MnSb2O6 (P321): theory against experiment

Lattice constant a. Calculations give 8.948 Å with PBE+U. Measurements give 8.791 Å (trigonal chiral P321, single crystal, 2 K, single-crystal neutron diffraction) and 8.803 Å (trigonal chiral layered, powder, hexagonal setting, X-ray diffraction).

Net moment. Calculations give 0 μB/atom with r2SCAN+U, 0.185 μB/atom with PBE+U, 0.185 μB/atom with r2SCAN and 0 μB/atom with HSE06. Measurements give 0.5444 μB (saturation moment per atom, trigonal chiral layered, powder, in a saturating field, 2.4 K, pulsed-field magnetisation).